Computed values

When rhombohedral LiAlS2 in No. 160 is calculated with DFT (PBEsol), the atomic volume is 19 Å³ per atom.

When BaSrZr2O6 in P4/mmm (-2% biaxial strain in the (001) plane) is calculated with DFT (PBEsol), the atomic volume is 14 Å³ per atom.

We ran DFT (PBE) on hexagonal Hf3Al3C5 in No. 194 (P = 2 GPa) and found that its atomic volume is 12 Å³ per atom.

We ran revTPSS on orthorhombic B2Al3P2As3 in No. 44 and found that its atomic volume is 18 Å³ per atom.

When monoclinic GeSiN2O in No. 8 is calculated with PET-MAD-S 1.6 (machine-learned potential), the atomic volume is 13 Å³ per atom.

We ran PET-OMAD-S (machine-learned potential) on hexagonal AgBi2 in No. 191 and found that its atomic volume is 27 Å³ per atom.

When L12 SnNi3 in No. 221 is calculated with DFT (PBE), the atomic volume is 13 Å³ per atom. When SnNi3 (Pm-3m) is measured, the volume is 13.03 Å³/atom (diffraction).

When cubic WC in No. 225 (biaxially strained by -0.5% in the (110) plane) is calculated with DFT (PBE), the atomic volume is 10 Å³ per atom. In experiments on unstrained WC (P-6m2), the volume is 10.38 Å³/atom (diffraction).

We ran revTPSS on K4SnP2 in R-3m and found that its atomic volume is 37 Å³ per atom.

We ran PET-OMAD-S (machine-learned potential) on ZrSi2O6 in C222 (-3% biaxial strain in the (100) plane) and found that its atomic volume is 17 Å³ per atom.

We ran MACE-MPA-0 (machine-learned potential) on monoclinic ZrTi3Si3Ge in No. 6 (biaxially strained by +1.2% in the (001) plane) and found that its atomic volume is 16 Å³ per atom.

When hexagonal close-packed W is calculated with RPBE, the atomic volume is 17 Å³ per atom. Measurements on W (Im-3m) find a volume of 15.85 Å³/atom (298 K, diffraction).

When rhombohedral GaAlAsSb in No. 160 is calculated with DFT-LDA, the atomic volume is 25 Å³ per atom.

We ran PET-OMat-S (machine-learned potential) on wurtzite ZnSe in No. 186 and found that its atomic volume is 24 Å³ per atom. Experiment gives it a volume of 22.39 Å³/atom (diffraction).

When rhombohedral InSbSe3 in No. 160 is calculated with DFT-LDA, the atomic volume is 25 Å³ per atom.

We ran PET-MAD-S 1.6 (machine-learned potential) on orthorhombic Y2GaPb2As in No. 38 and found that its atomic volume is 26 Å³ per atom.

We ran DFT (PBEsol) on rhombohedral double perovskite Ba2BiTaO6 (biaxially strained by +1.6% in the (0001) plane) and found that its atomic volume is 16 Å³ per atom.

When monoclinic ordered AlP0.4As0.6 in No. 8 is calculated with DFT-LDA, the atomic volume is 22 Å³ per atom.

When hexagonal MoN in No. 194 (biaxially strained by -1.5% in the (0001) plane) is calculated with DFT (PBE), the atomic volume is 10 Å³ per atom. When unstrained MoN (P63mc) is measured, the volume is 10.01 Å³/atom (diffraction).

When tetragonal LaCo2Ge2 in No. 139 is calculated with PET-OMat-S (machine-learned potential), the atomic volume is 17 Å³ per atom.

We ran DFT-LDA on rock-salt PbSe in Fm-3m and found that its atomic volume is 27 Å³ per atom. In the lab, it shows a volume of 28.71 Å³/atom (diffraction).

We ran DFT-LDA on CuInBr4 in P2/m and found that its atomic volume is 25 Å³ per atom.

When w-AlN (+2.4% [0001] uniaxial strain) is calculated with DFT (PBEsol), the atomic volume is 11 Å³ per atom. Experiment gives unstrained AlN (P63mc) a volume of 10.43 Å³/atom (diffraction).

We ran PET-MAD-S 1.6 (machine-learned potential) on hexagonal MoSn2 in No. 180 and found that its atomic volume is 19 Å³ per atom.

When trigonal Cu2InAlSe4 in No. 164 (+2.25% [11-20] uniaxial strain) is calculated with DFT-LDA, the atomic volume is 23 Å³ per atom.

We ran DFT (PBEsol) on tetragonal TiAg in No. 129 and found that its atomic volume is 16 Å³ per atom. In the lab, TiAg (P4/mmm) shows a volume of 17.17 Å³/atom (diffraction).

When orthorhombic HInO2 in No. 31 (+3% [001] uniaxial strain) is calculated with DFT (PBEsol), the atomic volume is 10 Å³ per atom. As measured, unstrained HInO2 (Pmn21) has a volume of 9.80 Å³/atom (diffraction).

When Ga2NP in P3m1 (+0.75% uniaxial strain along [11-20]) is calculated with PET-OMat-S (machine-learned potential), the atomic volume is 16 Å³ per atom.

When Gd2S3-type Sc2O3 is calculated with MACE-MPA-0 (machine-learned potential), the atomic volume is 11 Å³ per atom. In the lab, Sc2O3 (Ia-3) shows a volume of 11.80 Å³/atom (diffraction).

We ran EAM (force field) on CuZr in Cm (+2% biaxial strain in the (010) plane) (remark: doubtful: it relaxed to a cell whose proportions differ from the given one's by over 8%) and found that its atomic volume is 19 Å³ per atom.

We ran DFT (PBEsol) on Co4N in Pm-3m (spins ferromagnetic) and found that its atomic volume is 10 Å³ per atom.

When tetragonal Ca3LaFe8 in No. 115 is calculated with DFT (PBE), the atomic volume is 19 Å³ per atom.